DFT results

Sr₂YTaO₆ in Amm2 by GGA-PBEsol (remark: doubtful) => hole conductivity effective mass (directional harmonic mean) 0.868 m_0
Sn₄GeSeTe₄ in R3m by PW91 => effective mass of electrons 0.37 m_0
HSe in P41212 by rev-vdW-DF2 => hole conductivity effective mass (directional harmonic mean) 1.451 m_0, shear modulus (VRH average) 6.56 GPa, isotropic Young's modulus in the Voigt–Reuss–Hill (VRH) scheme 16.68 GPa, elastic tensor component C11 18.34 GPa, elastic tensor component C12 8.48 GPa
La₂MnO₄ in P4₂/ncm by r²SCAN => magnetic moment per atom 0.00 Bohr magnetons per atom
Ga₃N₂P in P6₃mc, pressurized to 6 GPa by GGA-PBEsol => average volume per atom 13.4 A^3/atom
TaRe₂S₅Se, sheet, +1.2% in-plane uniaxial strain perpendicular to the shortest lattice vector by r²SCAN (remark: doubtful: the average over energy may be far from the value at the Fermi level itself, and can even change the other way) => near-Fermi-level density of states (DOS, window half-width ≈ 0.2 eV) 0.344 states/eV per atom
HfTiO₄ in P-4m2 by GLLB-SC => theoretical VBM–CBM gap 4.34 eV [observed: HfTiO4 (orthorhombic, Pbcn): optical gap 3.42 eV (film, annealed, indirect allowed transition, XPS Hf:Ti 0.38:0.62, optical absorption)]
InGaN₂ in P-4m2, (001) plane strained biaxially by -1% by GW (G₀W₀@PBE) => theoretical minimum vertical band gap 0.713 eV [observed: In0.5Ga0.5N (alloy, wurtzite, P63mc): band gap 1.75 eV (film, 295 K, optical absorption)]
CoSbS in P2₁3, -2.4% (001) biaxial strain, out-of-plane dimension fixed by PBE0 => theoretical VBM–CBM gap 1.93 eV [observed: unstrained CoSbS (phase not stated): band gap 0.69 eV (from high-temperature resistivity, resistivity Arrhenius fit)]
AlB2-type NbB₂, +2% uniaxial strain parallel to [0001] by SevenNet-l3i5 (machine-learned potential) => lowest optical phonon frequency at Γ (imaginary shown as negative) 300.1 cm⁻¹
LaYS₃ in P3m1 by MACE-MPA-0+D3(BJ) (machine-learned potential) (remark: without LO-TO splitting) => highest Γ-point phonon frequency 286 cm⁻¹
ZrTiNb₂N₄ in C2/m by AM05 => near-Fermi-level density of states (DOS, window half-width ≈ 0.2 eV) 0.336 states/eV per atom
PbZn₅STe₅ in P3m1 by GGA-PBEsol (remark: without LO-TO splitting) => highest Γ-point phonon frequency 292 cm⁻¹
SnWS₄ in Imma, (001) plane strained biaxially by +1.5% by r²SCAN => near-Fermi-level density of states (DOS, window half-width ≈ 0.4 eV) 0.343 states/eV per atom, E(ε) − E(0) 2.719 meV/atom, average in-plane stress (σxx + σyy)/2 (tensile > 0) 1.191 GPa
Zn₄SnSe₅ in R-3m by LDA (VWN) => near-Fermi-level density of states (DOS, window half-width ≈ 0.2 eV) 0.123 states/eV per atom
Ta₅TiC₆ in C2/m, (001) plane strained biaxially by +1.5% by r²SCAN => longest Ti–X distance (X = first-shell neighbor) 2.231 Å, ε⊥ (normal to the (001) plane) -0.954 %
ScAlP₂ in R3m by PET-OMat-S (machine-learned potential) => shear modulus (VRH average) 16.68 GPa, isotropic Young's modulus in the Voigt–Reuss–Hill (VRH) scheme 46.24 GPa, elastic tensor component C11 98.45 GPa, elastic tensor component C12 45.48 GPa, elastic tensor component C13 48.65 GPa, elastic tensor component C33 130.4 GPa
Mg₂MoN₂I in P-6m2 by PET-MAD-S 1.6 (machine-learned potential) (remark: doubtful: it relaxed to a cell whose proportions differ from the given one's by over 8%) => lowest optical phonon frequency at Γ (imaginary shown as negative) -43.55 cm⁻¹
R8 Ge by Tersoff (force field) => energy relative to the P43212 phase -97.57 meV/atom
PdCrO₂ in C2/m by r²SCAN => magnetic moment per atom 0.00 Bohr magnetons per atom
PbSrTi₂O₆ in I-42m by GGA-PBE => lowest optical phonon frequency at Γ (imaginary shown as negative) -169.7 cm⁻¹
Mn6SnGeC2 in P4/mmm by GGA-PBEsol => formation energy per atom -0.14 eV per atom
wurtzite InAs in P6₃mc, strained +1.5% in shear between [1-100] and [11-20] by LDA => E(ε) − E(0) 0.455 meV/atom, tangential stress 0.384 GPa
ReMoSe₄, sheet by LDA => theoretical VBM–CBM gap 0.00 eV
Pt2HgTe3 in P-3m1 by GGA-PBEsol => near-Fermi-level density of states (DOS, window half-width ≈ 0.4 eV) 0.261 states/eV per atom
In₂AlAs₃ in Pm by r²SCAN => d_min(In–first shell) 2.595 Å, longest In–X distance (X = first-shell neighbor) 2.652 Å
ZnSnO₃ in R3c, +3% (0001) biaxial strain, out-of-plane dimension fixed by GGA-PBE => theoretical VBM–CBM gap 0.69 eV [observed: unstrained ZnSnO3 (R3c): band gap 3.4 eV]
PtPdSe4 in P21/c, -1.6% uniaxial strain along [001] by GGA-PBEsol => longest Se–X distance (X = first-shell neighbor) 2.445 Å, mean transverse normal strain 0.644 %
cubic BaTiO₃ in Pm-3m, strained +1.5% in shear between [110] and [001] by GGA-PBEsol => mean nearest-neighbour (NN) spacing 2.153 Å, d_min(O–first shell) 1.991 Å, longest O–X distance (X = first-shell neighbor) 1.991 Å
ScCu₂InO₄ in C2/m, +3% (010) biaxial strain, out-of-plane dimension fixed by PBEsol+U => effective mass of electrons 0.45 m_0
Si2As3PO14 in P1 by revPBE+D3(BJ) => hole conductivity effective mass (directional harmonic mean) 2.464 m_0
In₃PAs₂ in I-4m2 by PET-OMAD-S (machine-learned potential) => formation energy per atom -0.20 eV per atom